DFT results

| Crystal | Space group | Case | Method | Remark | Result | measured |
|---|---|---|---|---|---|---|
| ordered Sn<sub>0.5</sub>Ge<sub>0.5</sub>TiO<sub>4</sub> | Pmmm | uniaxial strain ε = +1.6% along [001] | HSE06 | - | theoretical VBM–CBM gap 3.0 eV | - |
| hafnium(IV) oxide | P-3m1 | shear strain of +3.6% between the [11-20] and [0001] directions | PBE+D3(BJ) | - | theoretical E<sub>g</sub> (direct) 4.924 eV | unstrained HfO2 (monoclinic, P21/c): smallest direct gap = 5.61 eV (powder, 300 K, diffuse reflectance) |
| L10 GaMn | P4/mmm | - | r2SCAN+rVV10 | not the ground state; doubtful: it relaxed to a cell whose proportions differ from the given one's by over 8% | density of states N(E) averaged over approximately E<sub>F</sub> ± 0.4 eV 0.560 states/eV per atom; largest local magnetic moment (spin contribution) 3.668 Bohr magnetons | - |
| copper dibromide | C2/m | P = 3 GPa | rVV10 | - | theoretical VBM–CBM gap 0.0 eV | - |
| lanthanum scandium oxide | P3m1 | - | PBE | - | lattice constant a 3.712 Å; unit-cell parameter c 5.955 Å; mass density 5.419 g cm⁻³; mean distance to the closest neighbouring atom 2.194 Å | LaScO3 (perovskite, Pnma): density = 5.786 g/cm³ (from unit-cell volume) |
| CuNi | P4/mmm | - | PBE | - | magnetization M 0.2 Bohr magnetons per atom | - |
| ordered PbZr<sub>0.5</sub>Hf<sub>0.5</sub>O<sub>3</sub> | P4/mmm | - | AM05 | doubtful | m<sub>e</sub>* 0.27 m0 | - |
| La<sub>2</sub>GeSiO<sub>7</sub> | Cm | fixed In<sub>2</sub>GeSiO<sub>7</sub> cell | PBEsol | - | m<sub>e</sub>* 0.61 m0 | - |
| PtPdSi | F-43m | - | PBE | - | mean atomic volume 16 Å³/atom | - |
| ordered GeS<sub>1.75</sub>Se<sub>0.25</sub> | P3m1 | - | PBE+D3(BJ) | - | lattice constant a 3.434 Å; unit-cell parameter c 23.20 Å; mass density 4.162 g cm⁻³; mean distance to the closest neighbouring atom 2.431 Å; minimum distance from S to its nearest neighbors 2.420 Å; longest S–neighbour distance in the first coordination sphere 2.424 Å | - |
| gupeiite (triiron silicide) | - | - | PBEsol | without LO-TO splitting | top zone-centre optical mode 352 cm^-1 | - |
| zinc silicon nitride | P-6m2 | - | PBEsol | - | mean atomic volume 10 Å³/atom | - |
| NbReMo<sub>2</sub>S<sub>8</sub> | P-6m2 | - | rVV10 | - | bulk elastic modulus 53 GPa | - |
| CO2 | Fd-3m | - | PBEsol | without LO-TO splitting | top zone-centre optical mode 1377 cm^-1 | CO2 (alpha-CO2 (cubic), Pa-3): highest zone-centre phonon = 2344 cm⁻¹ (film, 65 K, infrared transmission spectroscopy) |
| HfZrSi2O8 | Amm2 | - | PBEsol | - | m<sub>e</sub>* 0.40 m0 | - |
| MgY<sub>2</sub>Te<sub>4</sub> | P-6m2 | ε<sub>biax</sub> = +1% in the (0001) plane | r2SCAN | - | m<sub>e</sub>* 0.99 m0 | - |
| La2ZnMo3O10 | I-4m2 | on the lattice of La2ZnTi3O10 | PBE | - | density of states N(E) averaged over approximately E<sub>F</sub> ± 0.4 eV 0.495 states/eV per atom | - |
| Al<sub>3</sub>BN<sub>4</sub> | Pm | - | PBEsol | - | directional harmonic mean hole mass ⟨1/m<sub>h</sub>*⟩⁻¹ 0.822 m0 | - |
| CoAg | P-6m2 | - | PBE | - | mean atomic volume 15 Å³/atom | - |
| ordered InGa<sub>0.5</sub>Al<sub>0.5</sub>O<sub>3</sub> | P-6m2 | uniaxial strain ε = +1.6% along [0001] | HSE06@PBE | - | theoretical VBM–CBM gap 3.1 eV | - |
| Rb<sub>4</sub>PtPd | R-3m | - | PET-OMat-S (machine-learned potential) | - | bulk elastic modulus 12 GPa | - |
| cadmium monosulfide | P6<sub>3</sub>mc | fixed CdSe cell | WC | - | theoretical E<sub>g</sub> (direct) 0.924 eV | unstrained CdS (P63mc): band gap = 2.42 eV (bulk) |
| Nb<sub>3</sub>CoNi<sub>4</sub>Si<sub>4</sub> | Pm | - | PET-OMat-S (machine-learned potential) | - | VRH shear modulus G 85.08 GPa; Hill-averaged Young's modulus 222.9 GPa; Hill-averaged Poisson ratio 0.310; polycrystalline longitudinal sound velocity 6.529 km s⁻¹; S-wave velocity of the polycrystalline material 3.426 km s⁻¹; elastic-constant Debye temperature T<sub>D</sub> 484.3 K | - |
| Pb<sub>4</sub>ZnS<sub>4</sub>Se | Cm | - | PBE | - | mean atomic volume 28 Å³/atom | - |
| ordered Ta<sub>0.4</sub>Nb<sub>0.6</sub>C | R-3m | ε<sub>biax</sub> = +0.5% in the (0001) plane | PET-OMat-S (machine-learned potential) | - | mean atomic volume 11 Å³/atom | - |
| moly disulfide | - | atomically thin sheet, biaxially strained in plane by -1.2% | GLLB-SC | - | theoretical VBM–CBM gap 2.4 eV | - |
| coesite (silicon(IV) oxide) | - | - | HSE06@PBE | - | theoretical VBM–CBM gap 7.5 eV | SiO2 (P3221): optical gap = 8.5 eV (the onset of absorption, not the exciton's peak, at 80 K, by optical absorption, on a single crystal) |
| AlGa<sub>2</sub>PAs<sub>2</sub> | Imm2 | - | PET-OMat-S (machine-learned potential) | - | lowest Γ-point phonon frequency excluding acoustic modes (imaginary reported as negative) 75.61 cm^-1 | - |
| fluorite-type cobalt disilicide | Fm-3m | ε<sub>biax</sub> = +2.4% in the (001) plane | PBE | - | density of states N(E) averaged over approximately E<sub>F</sub> ± 0.2 eV 0.362 states/eV per atom; mean Fermi velocity ⟨v<sub>F</sub>⟩ 7.080 10⁵ m/s; strain energy 8.618 meV per atom; avg. in-plane stress (+ = tension) 4.691 GPa | - |
| EuPdCdCu | F-43m | - | MACE-MPA-0 (machine-learned potential) | - | elastic stiffness c11 68.27 GPa; elastic stiffness c12 52.83 GPa; elastic stiffness c44 -8.53 GPa | - |
| NaPbI<sub>3</sub> | Pm-3m | - | BLYP | - | Hill-averaged Poisson ratio 0.336 | - |
| mercury(II) telluride | P6<sub>4</sub>22 | - | LDA | - | lowest Γ-point phonon frequency excluding acoustic modes (imaginary reported as negative) -35.95 cm^-1 | - |